Calculated properties

Compound  Symmetry  Case  Functional  Result  measured
zinc-blende CdTe  F-43m  -  PBE  Poisson's ratio (Hill average) 0.333; longitudinal speed of sound in a polycrystal 3.118 km/s; transverse speed of sound in a polycrystal 1.562 km/s; elastic Debye temperature 157.3 K  Poisson's ratio 0.41 (zincblende), longitudinal speed of sound 3.08 km/s, transverse speed of sound 1.7 km/s (zincblende, 300 K), Debye temperature 160 K (zincblende, calorimetric, low-temperature limit)
cubic BaZrO3  No. 221  optimized from Pm-3m input geometry  PBE  Poisson's ratio (Hill average) 0.245; longitudinal speed of sound in a polycrystal 6.705 km/s; transverse speed of sound in a polycrystal 3.897 km/s; elastic Debye temperature 519.0 K  Poisson's ratio 0.237 (polycrystal, 96% dense, 298 K), Debye temperature 544 K (from elastic constants, ultrasonic pulse echo)
rock-salt BaSe  No. 225  -  r2SCAN  Poisson's ratio (Hill average) 0.249; longitudinal speed of sound in a polycrystal 3.785 km/s; transverse speed of sound in a polycrystal 2.189 km/s; elastic Debye temperature 216.8 K  -
Ca1 O6 Ta2  No. 225  -  r2SCAN  Poisson's ratio (Hill average) 0.276; longitudinal speed of sound in a polycrystal 7.493 km/s; transverse speed of sound in a polycrystal 4.167 km/s; elastic Debye temperature 579.3 K  -
zinc-blende GaP  F-43m  -  PBE+rVV10L  Poisson's ratio (Hill average) 0.235; Vickers hardness (empirical estimate) 7.724 GPa; longitudinal speed of sound in a polycrystal 6.034 km/s; transverse speed of sound in a polycrystal 3.551 km/s; elastic Debye temperature 427.4 K  Poisson's ratio 0.244 (isotropic average of measured elastic constants), Knoop hardness 9.45 GPa (25 g load, varies by ±1550 MPa with indenter orientation), longitudinal speed of sound 6.32 km/s (298 K), transverse speed of sound 3.75 km/s, Debye temperature 446 K (300 K)
RuSe2  Pa-3  -  PBE+D3(BJ)  Poisson's ratio (Hill average) 0.231; longitudinal speed of sound in a polycrystal 5.910 km/s; transverse speed of sound in a polycrystal 3.494 km/s; elastic Debye temperature 444.5 K  -
SnSiO4  F-43m  -  PBEsol  Poisson's ratio (Hill average) 0.407; longitudinal speed of sound in a polycrystal 7.381 km/s; transverse speed of sound in a polycrystal 2.926 km/s; elastic Debye temperature 350.1 K  -
AlSb  F-43m  -  r2SCAN  Poisson's ratio (Hill average) 0.257; Vickers hardness (empirical estimate) 4.882 GPa; longitudinal speed of sound in a polycrystal 4.866 km/s; transverse speed of sound in a polycrystal 2.782 km/s; elastic Debye temperature 297.6 K  Poisson's ratio 0.26 (polycrystal, 298 K), Knoop hardness 4 GPa, longitudinal speed of sound 4.85 km/s (298 K), transverse speed of sound 2.84 km/s, Debye temperature 292 K